the (100) Cd1 F4 Zn1 surface [Cmmm] (t_film = 13.9 Å) was studied in PBE0@PBE, where its calculated direct band gap equals 5.387 eV.
The (0001) surface of Zn2Ti3O8 [R-3m] (9.4 Å film) was studied in PBEsol, where its calculated direct band gap equals 2.546 eV.
Within HSE06@PBE, a free-standing 2D crystal of Ag1 Al1 Cl4 [C2/m] (layer count 3) is found to have a calculated direct band gap of 4.710 eV.
The (100) surface of CdBiS2Br [C2/m] (13.2 Å film) was studied in revPBE, where its calculated direct band gap equals 0.916 eV.
Within rev-vdW-DF2, a free-standing 2D crystal of α-GeSe [Pnma] (number of layers: 1) is found to have a calculated direct band gap of 1.131 eV. In experiments on GeSe (Pnma), the smallest direct gap is 1.52 eV (nanostructure, 4 layers, diffuse reflectance).
A slab model of the (101) surface of O2 Zr1 (around 15 angstroms thick, outermost oxygen swapped out for sulfur) was studied in HSE06@PBE, where its calculated direct band gap equals 3.540 eV.
The (110) surface of NaC [I41/acd] (7.1 Å film) was studied in PBE0@PBE, where its calculated direct band gap equals 5.350 eV.
Within PW91, the (11-20) Ge3 Si1 surface [P3m1] (H-terminated 5.9 Å slab) is found to have a calculated direct band gap of 2.272 eV.
Within r2SCAN, a sheet of WSSe [P-3m1] (3 layers) is found to have a calculated direct band gap of 1.859 eV. Experimentally, WSSe (alloy, P63/mmc) has an optical gap of 1.77 eV (1 layer, micro-photoluminescence peak).
Within HSE06@PBE, the (110) cubic AlN surface [F-43m] (t_film = 7.7 Å) is found to have a calculated direct band gap of 4.030 eV. In the lab, AlN (F-43m) shows a smallest direct gap of 5.93 eV (film, spectroscopic ellipsometry).
Within HSE06@PBE, the (010) orthorhombic PbCl2 surface (t_film = 9.0 Å) is found to have a calculated direct band gap of 4.499 eV. As measured, bulk PbCl2 (orthorhombic, Pnma) has a band gap of 4.88 eV (298 K).
Within PBEsol, the (11-20) surface of GaBN2 [R3m] (7.2 Å film) is found to have a calculated direct band gap of 1.847 eV.